compound, space group, case, functional, theoretical band-gap energy [eV], experiment
perovskite barium tin oxide, -, +2.4% biaxial strain in the (110) plane, GW (G0W0@PBE), 0.84, "unstrained BaSnO3 (cubic perovskite, Pm-3m): band gap = 2.95 eV (single crystal, optical transmission)"
hexagonal AgBSi, P6_3/mmc, at 2.5 GPa, DFT-LDA, 0.00, -
trigonal MgCdHgS3, P3m1, -, HSE06 hybrid DFT, 1.78, -
rhombohedral MnPdTi2O6, R3, on the lattice of MnNiTi2O6, DFT (PBE), 0.00, -